Within DFT (r2SCAN), trigonal Sn7Ge2Si7 (No. 156) is found to have a N(E) within ~0.4 eV of E_F of 0.137 states/eV per atom.
Within DFT (r2SCAN), orthorhombic OsB2 (Pmmn) is found to have a N(E) within ~0.4 eV of E_F of 0.200 states/eV per atom and a m.p. of 2144 K. In experiments on it, the melting point is 2143 K (Os-B phase diagram study).
trigonal ZrTaAl2 (No. 156) was studied in DFT (LDA), where its N(E) within ~0.4 eV of E_F equals 0.800 states/eV per atom.
Within DFT (PBEsol), monoclinic NbTi3O8 (No. 12) (remark: doubtful) is found to have a N(E) within ~0.4 eV of E_F of 0.350 states/eV per atom.